Zr2TiN2 (C2/m), (010) surface | r²SCAN | work function 3.37 eV
ZrTiCo(210) (Pnma), NM calculation | r²SCAN | surface energy 2.10 J/m²
wurtzite BeO (P63mc) | r²SCAN+rVV10 | energy of formation -3.02 eV per atom [measured: formation enthalpy -143.1 kcal/mol, or -3.103 eV/atom (298 K)]
YPd2In (P6_3/mmc) | r²SCAN | resistivity at 300 K of a square wire 8 nm wide in r2SCAN, with any correction for spin-orbit coupling 23.9 μΩ cm | Drude lifetime of the electrons at 300 K in r2SCAN, with any correction for spin-orbit coupling 10.9 fs | phonon-limited resistivity at 77 K by Ziman's formula in r2SCAN, with any correction for spin-orbit coupling 3.19 μΩ cm | plasma energy in r2SCAN, with any correction for spin-orbit coupling 5.25 eV | rise of the phonon-limited resistivity with temperature at 300 K in r2SCAN, with any correction for spin-orbit coupling 0.347 % per K | ratio of the highest to the lowest resistivity by direction 1.80
1T-hafnium(IV) selenide (P-3m1) | Boltzmann equation in r²SCAN+D4 | share of the lattice thermal conductivity that is tunnelling between modes at 300 K by the Boltzmann equation in r2SCAN 0.84 % | mean lattice thermal conductivity at 300 K by the Boltzmann equation in r2SCAN 8.16 W/(m K) | mean width of the phonons, as a share of their frequency, in r2SCAN with dispersion forces at 300 K 2.9 % | lattice thermal conductivity in its worst direction at 300 K by the Boltzmann equation in r2SCAN 1.53 W/(m K) | ratio of the lattice thermal conductivity in r2SCAN with dispersion forces at 300 K in the best direction to that in the worst 7.5
lead bromide fluoride (P4/nmm) | r²SCAN | net moment 0.00 μB per atom
Cs2MnTe2 (Ibam) | Boltzmann equation in r²SCAN (remark: without scattering by spins) | ratio of the best direction's lattice thermal conductivity to the worst's at 300 K by the Boltzmann equation in r2SCAN 2.55 | lattice thermal conductivity in its worst direction at 300 K by the Boltzmann equation in r2SCAN 0.40 W/(m K) | mean lattice thermal conductivity in r2SCAN at 300 K 0.636 W/(m K)
Hf3GaC(010) (Cmcm) | r²SCAN | work function 4.88 eV
strontium zirconium selenide (Pnma) | G₀W₀@r²SCAN (with r²SCAN's spin-orbit coupling added) | calculated least direct gap by G0W0 with spin-orbit coupling 1.13 eV | calculated excess of the least direct gap over the band gap by G0W0 with spin-orbit coupling 0.00 eV
LiSr2ReO6 (I4/m) | r²SCAN+rVV10 | volume 12.0 Å³ per atom
KNd(CO3)2 (Pc), (010) surface | r²SCAN+rVV10 | surface energy 1.30 J/m²
HoFe2Ge2 (I4/mmm) | r²SCAN | bulk modulus 116 GPa
argentic oxide (P2_1/c) | HSE06 | calculated band gap 1.07 eV [measured: band gap 1.0 eV (lower end of a quoted experimental range)]
Cd2TeO5(11-2) (C2/c) | r²SCAN (remark: perhaps lowered by a distortion) | surface energy 0.81 J/m²
Mg2Al2Se4S (P-3m1) | PBEsol, with HSE06's band energies | acoustic phonons' share of the holes' resistance, to the nearest 5% 0.00 % | momentum relaxation time of holes 13 fs | hole mobility along c, where the crystal is tetragonal, trigonal or hexagonal 0.0 cm²/(V s) | hole mobility from full matrix elements, along the best axis 39 cm²/(V s) | size of the Seebeck coefficient with 10¹⁸ holes per cm³, by that model 430 μV/K | holes' density-of-states mass on HSE06's bands 1.18 mₑ
La3Au2N (Cmcm), wavelength: 633, thickness: 10 | GGA-PBEsol | least plasma energy over polarisations 1.61 eV | ratio of the second-greatest to the greatest of the three principal plasma energies 0.97 | reflectance at 633 nm 52 % | plasmonic quality −ε1/ε2 at 633 nm 0.45 | lightness L* 70 | redness a* 9
Y8Ge5Sb (I-4) | r²SCAN (remark: the magnetic order is undecided) | net moment 0.05 μB per atom
sodium ferrite (P4_12_12) | Boltzmann equation in r²SCAN+U (remark: without scattering by spins) | ratio of the lattice thermal conductivity in r2SCAN+U at 300 K in the best direction to that in the worst 1.5 | lattice thermal conductivity in r2SCAN+U at 300 K in the worst direction 3.33 W/(m K) | mean lattice thermal conductivity at 300 K by the Boltzmann equation in r2SCAN+U 3.88 W/(m K)
Ti2AlSi3 (Amm2) | r²SCAN+rVV10 | energy of formation -0.57 eV per atom
Li3CrV4O8 (C2/m) | r²SCAN+U | density 4.63 g/cm³ | energy above competing phases 15 meV/atom
Sn3Te4 (R-3m) | GGA-PBEsol | volume 30.7 Å³ per atom
lithium borocarbide (P6_3/mmc) | Meep, on r²SCAN with the gap of HSE06 | wire grid's extinction ratio at 193 nm 15.8 dB | wire grid's transmittance at 193 nm 35 %
CuCdAlTe3 (C222_1) | r²SCAN, on the structure from HSEsol | electronic permittivity in r2SCAN 8.19
Sc4C2As (Cmcm) | GGA-PBEsol (remark: the magnetic order is undecided) | largest atomic moment 0.13 μB | magnetisation 0.08 T | size of the spin polarisation at Fermi level 9 %
GdSbTe3 (Pnma) | r²SCAN+rVV10 | density 6.80 g/cm³ | energy above competing phases 40 meV/atom | cohesive energy 3.77 eV/atom
Na2Sr6Ir(111) (Fm-3m) | r²SCAN | surface energy 0.27 J/m²
Ca4Se3 (R-3m) | r²SCAN | volume 29.0 Å³ per atom
L12 TaRh3(110) (Pm-3m) | r²SCAN | surface energy 2.89 J/m²
hexagonal perovskite Ba5Nb4O15 | HSEsol | calculated band gap 4.22 eV [measured: band gap 3.85 eV (layered perovskite)]
Cd2BeTe3 (Cmc2_1), temperature: 300, mass of: Cd, mass: 200.6 | Boltzmann equation in PET-MAD, on a structure that the potential relaxed and DFT didn't, with Cd's mass set to 200.6 | share of the lattice thermal conductivity that is tunnelling between modes at 300 K by the Boltzmann equation in a learned potential, with one element's mass changed 1.63 % | share of the heat-carrying phonons' scattering that is by four-phonon collisions at 300 K by the Boltzmann equation in a learned potential, with one element's mass changed 16.4 % | free path beyond which half of the heat is carried at 300 K by the Boltzmann equation in a learned potential, with one element's mass changed 146.1 nm | lattice thermal conductivity along a at 300 K by the Boltzmann equation in a learned potential, with one element's mass changed 2.66 W/(m K) | lattice thermal conductivity along b at 300 K by the Boltzmann equation in a learned potential, with one element's mass changed 3.32 W/(m K) | lattice thermal conductivity along c at 300 K by the Boltzmann equation in a learned potential, with one element's mass changed 3.53 W/(m K)
In3Te2Se2 (R-3m) | r²SCAN+rVV10 | shear modulus 17 GPa | Young's modulus 43 GPa
Rb4Hf5O12 (P-3m1) | HSE06 | lattice thermal conductivity along a at 300 K by the Boltzmann equation in HSE06 7.16 W/(m K) | lattice thermal conductivity along b at 300 K by the Boltzmann equation in HSE06 7.16 W/(m K) | lattice thermal conductivity along c at 300 K by the Boltzmann equation in HSE06 5.60 W/(m K) | free path beyond which half of the heat is carried at 300 K by the Boltzmann equation in HSE06 44.1 nm | mean lattice thermal conductivity with one isotope of each element at 300 K by the Boltzmann equation in HSE06 6.68 W/(m K) | share of the heat-carrying phonons' scattering that is by four-phonon collisions at 300 K by the Boltzmann equation in HSE06 4.5 %